First-principles data

At the PBEsol level, NiNbV₂ [P4/mmm] shows a bulk modulus K of 195 GPa.
At the PET-OMat-S (machine-learned potential) level, HgCd₃S₂Se₂ [R3m] shows a lowest q = 0 optical phonon frequency ν_opt (minus sign if imaginary) of 23.50 cm^-1.
According to PET-MAD-S 1.6 (machine-learned potential), Na2PbS2 [P-3m1] has a bulk modulus K of 40 GPa.
At the r2SCAN level, layered LiCoO2 [R-3m] (+1.2% uniaxial strain along [1-100]) (remark: without LO-TO splitting) shows a top zone-centre optical mode of 605 cm^-1. Experiment gives unstrained LiCoO2 (rhombohedral layered, R-3m) a highest zone-centre phonon of 595 cm⁻¹ (Raman spectroscopy).
At the r2SCAN level, Ca₃S₂Te [P3̄m1] shows a theoretical density of 3.309 g cm⁻³, a ⟨d_NN⟩ of 2.933 Å, a cell parameter a of 4.184 Å, a lattice parameter c of 10.33 Å and a mean bond length between the Ca site and its 6 nearest neighbours of 2.969 Å.
At the r2SCAN+rVV10 level, Al₄Co₅Ge [P4/mmm] shows a density of states within about 0.2 eV of the Fermi energy of 0.355 states/eV per atom, an electron spin polarization in an energy window around E_F of 54.25 % and a maximum local spin moment of 0.780 μ_B.
At the r2SCAN level, SiO₂ [P2₁/c] (-0.8% (001) biaxial strain) shows a cell parameter a of 8.476 Å, a b-axis length of 4.961 Å, a lattice parameter c of 9.990 Å, a theoretical density of 2.325 g cm⁻³, a ⟨d_NN⟩ of 1.612 Å and a shortest Si–neighbor distance in the first coordination shell of 1.611 Å. As measured, unstrained SiO2 (tridymite, orthorhombic) has a density of 2.27 g/cm³.
At the GAM level, AlCuPt₂ [I4/mmm] shows an enthalpy of formation of -0.65 eV atom⁻¹.
According to rVV10, ZrMoSe3Te [P3m1] (+0.5% biaxial strain in the (0001) plane) (remark: without LO-TO splitting) has a top zone-centre optical mode of 303 cm^-1.
At the r2SCAN level, Si2CGe [P-4m2] shows an enthalpy of formation of 0.24 eV atom⁻¹.
According to r2SCAN, Al₂GaInO₆ [R3̄] has a theoretical E_g of 3.95 eV.
According to PBEsol, Mo₃Ta₂C₂N₃ [P6̄m2] has a V/N of 10.4 Å³/atom.